DFT results

- Ti2TaCu3 (space group Pmmm): DFT (PBEsol) calculated band-gap energy 0.00 eV
- Ge8SiC (space group Imm2), -3.6% equibiaxial strain in (001): r2SCAN meta-GGA electronic DOS in a window of about ±0.2 eV centered on the Fermi energy 0.060 states/eV per atom, E_strain 28.98 meV/atom, direction-averaged in-plane stress σ_ip (positive for tension) -6.736 GPa
- Nb5Ag (space group P4/mmm), in the unit cell of Nb5Cu: HSE06 hybrid DFT electronic DOS in a window of about ±0.2 eV centered on the Fermi energy 0.735 states/eV per atom
- ZrMnFeP2 (space group F222): r2SCAN+rVV10 electronic DOS in a window of about ±0.4 eV centered on the Fermi energy 0.544 states/eV per atom
- 1T-hafnium disulphide, +3% strain applied along the [1-100] axis: HSE06+D3(BJ) calculated band-gap energy 1.83 eV [experimental value: unstrained HfS2 (P-3m1): band gap 2.02 eV (300 K, transmittance and thermoreflectance)]
- Li3HF2 (space group C2/c): DFT-LDA (remark: doubtful) average electron effective mass 1.03 m_0
- SrAg2Se2 (space group P-3m1): PBEsol on HSE06 bands+SOC isotropic average of the electron mobility at T = 300 K 326.6 cm²/(V s), electron mobility (⊥ c, 300 K) 320.7 cm²/(V s), electron mobility parallel to c at 300 K 338.5 cm²/(V s), hole mobility at 300 K averaged over x, y and z 36.67 cm²/(V s), hole mobility perpendicular to the c axis at 300 K 39.72 cm²/(V s), 300 K hole mobility along the crystallographic c axis 30.57 cm²/(V s)
- Sr2InNbO6 (space group Fm-3m): DFT (PBEsol) lowest zone-center optical phonon frequency (negative if imaginary) -175.5 cm-1, direction-averaged optical dielectric constant 4.660, directionally averaged long-wavelength refractive index 2.159, Δn (n_e − n_o) 0.000
- KPSSe2 (space group Immm): r2SCAN meta-GGA average volume per atom 29.2 A^3/atom
- K2SrCdCl6 (space group Fm-3m): optB88-vdW (remark: without LO-TO splitting) highest optical phonon frequency at Γ 297 cm-1
- Tl2O6BrCl (space group R3m): DFT (PBEsol) formation energy from the elements -0.32 eV atom⁻¹
- MgZn2O3 (space group I4/mmm), +0.75% equibiaxial strain in (001): PET-MAD-S 1.6 (machine-learned potential) E_strain 0.891 meV/atom, direction-averaged in-plane stress σ_ip (positive for tension) 1.949 GPa